DFT results

[PBE+D3(BJ)] Janus SnSSe: average volume per atom = 24.0 Å³/atom
[PET-OMAD-S (machine-learned potential)] ordered Hf0.75Zr0.25O2 (space group #38), ε_[010] = -2.4%, uniaxial: average volume per atom = 10.8 Å³/atom
[DFT (PBE)] Si3Ge2Sn (space group #156): average volume per atom = 23.9 Å³/atom
[revPBE] Cd6S5Te (space group P3m1): average volume per atom = 28.6 Å³/atom
[DFT (PBE)] BaCaTi2O6 (space group P4mm), +1% biaxial strain in the (001) plane: average volume per atom = 13.0 Å³/atom
[DFT (PBEsol)] Li2AuSn (space group #216): average volume per atom = 16.7 Å³/atom [lab value: volume = 16.68 Å³/atom (diffraction)]
[rev-vdW-DF2] MoSeTe (space group #6), ε_[001] = +1.5%, uniaxial: average volume per atom = 23.3 Å³/atom
[MACE-MPA-0 (machine-learned potential)] CuZn2O3 (space group Cm): average volume per atom = 12.2 Å³/atom
[DFT (PBEsol)] monoclinic barium bismuthate (space group #12): average volume per atom = 16.5 Å³/atom [lab value: volume = 16.51 Å³/atom (diffraction)]
[DFT (PBEsol)] Cu3Cl2Br (space group #139): average volume per atom = 16.5 Å³/atom
[DFT-LDA] aluminum arsenide (AlAs): average volume per atom = 22.4 Å³/atom [lab value: volume = 22.67 Å³/atom (diffraction)]
[r2SCAN meta-GGA] LiZn (space group P4/mmm): average volume per atom = 14.3 Å³/atom [lab value: LiZn (Fd-3m): volume = 15.14 Å³/atom (diffraction)]
[DFT (PBE)] cubic cadmium fluoride, ε_biax = -1.2% in the (001) plane: average volume per atom = 13.6 Å³/atom [lab value: unstrained CdF2 (Fm-3m): volume = 13.03 Å³/atom (diffraction)]
[MACE-MPA-0 (machine-learned potential)] Ag2TaNbO6 (space group R3): average volume per atom = 12.7 Å³/atom
[DFT (PBE)] CrB-type VB (space group Cmcm), +0.75% biaxial strain in the (001) plane: average volume per atom = 9.2 Å³/atom [lab value: unstrained VB (Cmcm): volume = 9.43 Å³/atom (diffraction)]
[SevenNet-0 (machine-learned potential)] ZrZn3 (space group #194): average volume per atom = 16.5 Å³/atom
[DFT (PBEsol)] Ga4N2PAs (space group I-42m): average volume per atom = 15.9 Å³/atom
[r2SCAN meta-GGA] ordered Cd0.2Hg0.8Se (space group #44): average volume per atom = 29.5 Å³/atom
[revPBE] K (space group Im-3m): average volume per atom = 79.7 Å³/atom [lab value: volume = 72.23 Å³/atom (78 K, diffraction)]
[r2SCAN meta-GGA] Zr3Cu (space group Pm-3m): average volume per atom = 19.9 Å³/atom
[PET-OMat-S (machine-learned potential)] Ta6AlSiC4 (space group #187): average volume per atom = 13.2 Å³/atom
[PBE+U] BaLaMnO4 (space group #39): average volume per atom = 14.8 Å³/atom
[DFT (PBEsol)] LiLaCu4Ge4 (space group #99): average volume per atom = 17.0 Å³/atom
[r2SCAN meta-GGA] Sn (space group Pm-3m): average volume per atom = 28.6 Å³/atom [lab value: Sn (I41/amd): volume = 27.05 Å³/atom (diffraction)]